First-principles data

Hf2Zr2CN3 [R3m], +2% uniaxial strain along [0001]
functional: PET-OMat-S (machine-learned potential)
volume per atom: 12.3 A^3/atom

ordered PbS<sub>0.5</sub>Se<sub>0.5</sub> [R-3m, rhombohedral]
functional: r²SCAN
volume per atom: 27.8 A^3/atom

Ca<sub>3</sub>Ga [Fm-3m, cubic], at 4 GPa
functional: BLYP
volume per atom: 27.3 A^3/atom

bismuth oxytelluride [I4/mmm, tetragonal]
functional: PET-OMat-S (machine-learned potential)
volume per atom: 20.8 A^3/atom

TaMo<sub>5</sub>N<sub>6</sub> [C2/m, monoclinic], +1% biaxial strain in the (001) plane
functional: DFT-LDA
volume per atom: 9.9 A^3/atom

CuAu-ordered GaP<sub>0.5</sub>As<sub>0.5</sub> [P-4m2, tetragonal], -1% biaxial strain in the (001) plane
functional: GGA-PBEsol
volume per atom: 21.1 A^3/atom

Zn<sub>2</sub>SO [Cm, monoclinic]
functional: MACE-MPA-0 (machine-learned potential)
volume per atom: 15.8 A^3/atom

pyrochlore lead pyrotantalate, at 12 GPa
functional: GGA-PBE
volume per atom: 13.4 A^3/atom

ordered K<sub>0.5</sub>Li<sub>0.5</sub>NbO<sub>3</sub> [R32, rhombohedral]
functional: MACE-MPA-0 (machine-learned potential)
volume per atom: 12.5 A^3/atom

Ti<sub>2</sub>CdC<sub>2</sub> [P4mm, tetragonal], at 10 GPa
functional: GGA-PBE
volume per atom: 15.3 A^3/atom

La<sub>2</sub>TiGaO<sub>6</sub> [P4/mmm, tetragonal], at 5 GPa
functional: r2SCAN+rVV10
volume per atom: 11.6 A^3/atom

PbSi<sub>2</sub>CGe<sub>2</sub> [P3m1, trigonal]
functional: GGA-PBE
volume per atom: 19.0 A^3/atom

magnesium gallate [I4/mmm, tetragonal]
functional: GGA-PBE
volume per atom: 11.2 A^3/atom

ScTaO4 [P-4m2], at 9 GPa
functional: PET-OMat-S (machine-learned potential)
volume per atom: 10.3 A^3/atom

Ba2TiSnO6 [Amm2], +0.8% uniaxial strain along [001]
functional: PET-MAD-S 1.6 (machine-learned potential)
volume per atom: 13.7 A^3/atom

alpha-hafnium
functional: DFT-LDA
volume per atom: 20.9 A^3/atom
experiment: volume 22.38 Å³/atom (diffraction)

cubic lead scandium tantalate
functional: SevenNet-l3i5 (machine-learned potential)
volume per atom: 13.8 A^3/atom

half-Heusler TiPtGe [F-43m, cubic], -1% biaxial strain in the (111) plane
functional: r²SCAN
volume per atom: 17.3 A^3/atom

PbZn<sub>2</sub>PSb [P4mm, tetragonal], at 2 GPa
functional: MACE-MPA-0 (machine-learned potential)
volume per atom: 24.8 A^3/atom

Hf2Hg [I4/mmm]
functional: GGA-PBE
volume per atom: 21.9 A^3/atom

Ti3Ta3C4Si2 [P3m1]
functional: GGA-PBEsol
volume per atom: 12.2 A^3/atom

aluminium tantalate [Cmc2<sub>1</sub>, orthorhombic]
functional: MACE-MPA-0 (machine-learned potential)
volume per atom: 12.2 A^3/atom
experiment: AlTaO4 (C2/m): volume 11.73 Å³/atom (diffraction)

C11b tungsten disilicide, -1.5% biaxial strain in the (100) plane
functional: PET-OMat-S (machine-learned potential)
volume per atom: 13.4 A^3/atom
experiment: unstrained WSi2 (I4/mmm): volume 13.48 Å³/atom (diffraction)

B2 AuCd [Pm-3m, cubic]
functional: BLYP
volume per atom: 21.3 A^3/atom
experiment: volume 18.30 Å³/atom (diffraction)

ordered Hf<sub>0.5</sub>Ti<sub>0.5</sub>GeO<sub>4</sub> [C222, orthorhombic]
functional: MACE-MPA-0 (machine-learned potential)
volume per atom: 12.0 A^3/atom

WTeCrMoSe<sub>12</sub> [P4, tetragonal]
functional: GGA-PBEsol
volume per atom: 29.6 A^3/atom

ordered TiGe<sub>0.5</sub>Si<sub>1.5</sub> [P2/c, monoclinic], -2% biaxial strain in the (001) plane
functional: GGA-PBEsol
volume per atom: 13.7 A^3/atom

BiVTe<sub>4</sub> [P-6m2, hexagonal]
functional: PBE+D3(BJ)
volume per atom: 27.0 A^3/atom

MgZn2O3 [Cmc21], +2% biaxial strain in the (010) plane
functional: PET-OMAD-S+D3(BJ) (machine-learned potential)
volume per atom: 11.8 A^3/atom

SiGe [Imm2], +1% biaxial strain in the (001) plane
functional: Tersoff (force field)
volume per atom: 21.6 A^3/atom

W4S5Se3 [P3m1]
functional: GFN1-xTB (tight binding)
volume per atom: 17.6 A^3/atom

bismuth chromite [R32, rhombohedral]
functional: PET-OMat-S (machine-learned potential)
volume per atom: 13.5 A^3/atom
experiment: BiCrO3 (C2/c): volume 11.78 Å³/atom (7 K, diffraction)